DFT results

SevenNet-0 (machine-learned potential) run on WSi2 (Fm-3m) finished: structural energy difference relative to the P6222 form = 437.2 meV atom⁻¹
r2SCAN run on β-SrSi2 (I41/amd) finished: V/N = 22.8 A^3/atom; vs measured: volume = 22.63 Å³/atom (diffraction)
PET-OMat-S (machine-learned potential) run on GePbCSn (P3m1) finished: V/N = 23.4 A^3/atom
PBEsol run on double perovskite AlSr2SbO6 finished: mh* (harmonic average over directions) = 0.909 m_e
SevenNet-l3i5 (machine-learned potential) run on ordered PbSe0.5Te0.5 (R-3m) finished: formation energy = -0.49 eV atom⁻¹
PBEsol run on VCrP2 (P-3m1), using the CrVAs2 cell parameters finished: total magnetic moment per atom = 0.79 Bohr magnetons per atom
PET-OMat-S (machine-learned potential) run on ordered PbS0.25Se0.75 (P4/mmm), -4.5% uniaxial strain parallel to [001] finished: V/N = 28.3 A^3/atom
PBE run on TiSnBa2O6 (P4/mmm), P = 16 GPa finished: V/N = 12.7 A^3/atom
PBEsol run on ordered Ba0.5Sr0.5Hf0.5Zr0.5O3 (Pmmm) finished: V/N = 14.2 A^3/atom
WC run on zinc-blende ZnS (F-43m) (remark: without LO-TO splitting) finished: maximum zone-center phonon frequency (no LO-TO splitting) = 287 1/cm; vs measured: highest zone-centre phonon = 277 cm⁻¹ (Raman scattering at room temperature)
PBE run on TaSbO5 (P2/m) (remark: doubtful: it includes the strain energy of another functional's geometry) finished: formation energy = -1.97 eV atom⁻¹
PBEsol run on Cd4CuAs3 (P-6m2) finished: V/N = 21.5 A^3/atom
LDA run on GeBi2Sb2S7 (P3m1) finished: V/N = 22.9 A^3/atom
PBE run on zabuyelite (Li2CO3) (C2/c), -1.5% biaxial strain in the (100) plane finished: strain energy = 1.749 meV atom⁻¹, mean in-plane normal stress in the tension-positive convention = -1.482 GPa
HSE06@PBE run on SnSO4, two-dimensional crystal, strained -0.5% along both in-plane axes finished: calculated direct band gap = 5.562 eV
GFN1-xTB (tight binding) run on hcp Ir finished: V/N = 15.4 A^3/atom; vs measured: Ir (Fm-3m): volume = 14.15 Å³/atom (diffraction)
PBEsol+U run on GeHf3O8 (P2/m) finished: electron effective mass = 0.52 m_e
rev-vdW-DF2 run on PtSn4S2Se8 (P3m1) finished: V/N = 24.3 A^3/atom
PET-OMat-S (machine-learned potential) run on V3Ta2CN4 (P3m1), biaxial ε∥ = -1.2%, (10-10) plane finished: strain energy = 6.677 meV atom⁻¹, mean in-plane normal stress in the tension-positive convention = -9.503 GPa
PBEsol run on TaNiSi2 (I4/mmm), at 5 GPa finished: V/N = 13.0 A^3/atom
rev-vdW-DF2 run on Cr2OTeBr2 (Pmm2) finished: DOS within ~0.2 eV of EF = 0.566 states/eV per atom, spin polarization near the Fermi level = 89.03 %, largest on-site spin moment = 3.561 μB
HSE06@PBE run on Ge2SiN4 (Imma), biaxial ε∥ = -2%, (001) plane finished: calculated direct band gap = 3.554 eV
PET-OMat-S (machine-learned potential) run on Mo2HfN3 (P-6m2), biaxial ε∥ = -1.5%, (10-10) plane finished: strain energy = 8.374 meV atom⁻¹, mean in-plane normal stress in the tension-positive convention = -8.526 GPa
PBE run on InYN2 (P4/nmm), +1.6% uniaxial strain parallel to [110] finished: strain energy = 2.060 meV atom⁻¹, tension-positive uniaxial stress = 2.988 GPa
MACE-MPA-0 (machine-learned potential) run on ordered CuAl0.5Ga0.5O2 (P-3m1) (remark: without LO-TO splitting) finished: maximum zone-center phonon frequency (no LO-TO splitting) = 724 1/cm
PBE run on TaScO4 (P-4m2), P = 7.5 GPa finished: mh* (harmonic average over directions) = 1.112 m_e
PBEsol run on Cd2CaP2 (P-3m1), biaxial ε∥ = +1%, (0001) plane finished: mh* (harmonic average over directions) = 0.170 m_e, strain energy = 1.701 meV atom⁻¹, mean in-plane normal stress in the tension-positive convention = 1.420 GPa
PBEsol run on TiSiO4 (F-43m) finished: lowest optical phonon frequency at Γ (imaginary shown as negative) = 17.31 1/cm, average electronic part of the relative permittivity = 2.597, long-wavelength index of refraction (isotropic average) = 1.612, linear birefringence (e-ray index minus o-ray index) = 0.000
PBE run on ordered PbHf0.5Zr0.5O3 (P4/mmm), P = 5 GPa finished: V/N = 14.1 A^3/atom
PET-OMAD-S (machine-learned potential) run on TaNbO5 (Pm), +1.2% biaxial strain in the (001) plane finished: lowest optical phonon frequency at Γ (imaginary shown as negative) = -244.2 1/cm
r2SCAN run on AuCo3 (Pm-3m) finished: V/N = 12.7 A^3/atom
r²SCAN+rVV10 run on SnHfS4 (P-3m1) finished: V/N = 22.6 A^3/atom